{"compound": "Ti5WB9", "space_group": "Cmcm", "method": "r²SCAN", "volume [Å³/atom]": 9.2}
{"compound": "Ru2WO7", "space_group": "P21/c", "method": "r2SCAN+rVV10", "volume [Å³/atom]": 11.0}
{"compound": "Hf2Mo2N", "space_group": "R-3m", "method": "r²SCAN", "volume [Å³/atom]": 15.7}
{"compound": "CoBr2 (cobalt(II) bromide)", "space_group": "Pnnm", "method": "r2SCAN+rVV10", "volume [Å³/atom]": 23.2}
{"compound": "FeCoAl3", "space_group": "Cmmm", "method": "r²SCAN", "volume [Å³/atom]": 12.1}
{"compound": "SrCoSc2S6", "space_group": "P63/mcm", "method": "r²SCAN", "volume [Å³/atom]": 24.5}
{"compound": "BiMo2O7", "space_group": "Cmcm", "method": "r2SCAN+rVV10", "volume [Å³/atom]": 13.1}
{"compound": "TaNi2", "space_group": "I4/mmm", "measured": "volume = 13.11 Å³/atom (diffraction)", "method": "r²SCAN", "volume [Å³/atom]": 12.9}
{"compound": "ordered Sn0.25Ge0.75O2", "space_group": "Immm", "method": "r²SCAN", "volume [Å³/atom]": 10.0}
{"compound": "GaSi2Sb", "space_group": "Pmm2", "method": "r2SCAN+rVV10", "volume [Å³/atom]": 24.0}
{"compound": "Nb5MoSb2", "space_group": "P-4m2", "method": "r²SCAN", "volume [Å³/atom]": 18.0}
{"compound": "NiAlSb", "space_group": "R-3m", "method": "r2SCAN+rVV10", "volume [Å³/atom]": 17.6}